HfGeTe (P4/nmm) / SevenNet-l3i5 (machine-learned potential) / atomic volume 21.6 Å^3/atom [expt.: volume = 21.22 Å³/atom (diffraction)]
Ti-V-In compound Ti3VIn2 (Amm2) / AM05 (remark: doubtful: it includes the strain energy of another functional's geometry) / enthalpy of formation -0.09 eV per atom
Fe-Ga-Al compound Fe7GaAl4 (P-3m1), (10-10) surface, slab thickness = 3.5 Å / PBEsol+SOC / specific surface energy 2.47 J/m^2
Sc-Ru-Ni compound Sc2Ru3Ni (R-3m), Mn replacing Sc (Mn(Sc)), sublattice concentration 1/8 / r2SCAN+rVV10 / N(E) within ~0.4 eV of EF 0.766 states/eV per atom / spin polarization P close to the Fermi level 2.30 % / net μ_spin per cell 4.834 Bohr magnetons / largest single-site spin moment (m_max) 4.239 Bohr magnetons
chromium metal (Pm-3n), substitutional Zr dopant (Zr(Cr)) (12-fold site), sublattice concentration 1/32 / HSE / N(E) within ~0.4 eV of EF 0.517 states/eV per atom
Ca-Ag-Al compound CaAg6Al6 (C2/m), neutral Al vacancy (V(Al)) (site 2 of 2), 26-atom host supercell / r²SCAN / N(E) within ~0.4 eV of EF 0.293 states/eV per atom
Co-Ni-Cu compound CoNi4Cu5 (C2/m), (100) surface, slab thickness = 18.6 Å / WC / WF 4.24 eV
Sn3TiS5Se3 (Pm) / r2SCAN+D3(BJ) / enthalpy of formation -0.73 eV per atom